First-principles data

Q: What does the RPA on a reaction (on r²SCAN's orbitals, with some energies from r²SCAN) give for RuLi<sub>4</sub>H<sub>5</sub> (space group I4/m, no. 87) (remark: from its rivals)?
A: The RPA mean reaction energy for full H<sub>2</sub> release is 1.53 eV per molecule.

Task: estimate the r²SCANh result for V<sub>2</sub>CaO<sub>5</sub> (space group Pmmn, no. 59).
Answer: theoretical E<sub>g</sub> (direct) 2.54 eV, density 3.71 g/cm^3 and E<sub>compound</sub> − E<sub>competing</sub> phases -26 meV atom⁻¹

Q: What does r²SCAN+DMFT at 600 K with a fixed double counting, paramagnetic give for TiFeSi (space group P-62m)?
A: The DMFT bandgap E<sub>g</sub> in the PM phase is 0.0 eV, the instantaneous local moment (DFT+DMFT) is 1.795 Bohr magnetons and the local magnetic moment at long times in dynamical mean-field theory is 0.72 Bohr magnetons.

Task: estimate the r²SCAN result for double perovskite La<sub>2</sub>LiSbO<sub>6</sub>.
Answer: modulus of elasticity in shear 58 GPa and Young modulus 144 GPa

Task: estimate the r²SCAN+rVV10 result for PbGa<sub>2</sub>Te (space group I-42d, no. 122).
Answer: density 6.38 g/cm^3, E<sub>compound</sub> − E<sub>competing</sub> phases 185 meV atom⁻¹, cohesive energy (E<sub>coh</sub>) 2.98 eV atom⁻¹ and N(E<sub>F</sub>) 0.00 per eV per atom

Q: What does r²SCAN give for the (10-14) surface of IrRbS<sub>2</sub> (space group R-3m, no. 166)?
A: The specific surface energy is 0.5 J m⁻².

Q: What does HSE give for Ca(N3)2 (space group Fddd)?
A: The theoretical E<sub>g</sub> (direct) is 4.77 eV.

Task: estimate the r²SCAN+U result for VTi<sub>2</sub>O<sub>4</sub> (space group C2/c, no. 15).
Answer: bulk modulus K 173 GPa

Q: What does r²SCAN+rVV10 give for CuBa<sub>2</sub>O<sub>2</sub>Br (space group R-3m, no. 166)?
A: The atomic volume is 26 Å³/atom.
In experiments on CuBa2O2Br (R-3m), the volume is 25.94 Å³/atom (diffraction).

Task: estimate the derived from r²SCAN and from the RPA on formation and cohesion (on r²SCAN's orbitals) result for Y3GeSe2 (space group Immm).
Answer: formation energy difference (RPA − DFT) 0.03 eV atom⁻¹

Task: estimate the HSE result for Sr<sub>5</sub>B<sub>4</sub>TeO<sub>14</sub> (space group P4/mnc, no. 128).
Answer: theoretical bandgap energy 4.7 eV

Q: What does r²SCAN give for the (120) surface of orthorhombic perovskite calcium titanium trioxide?
A: The specific surface energy is 1.3 J m⁻².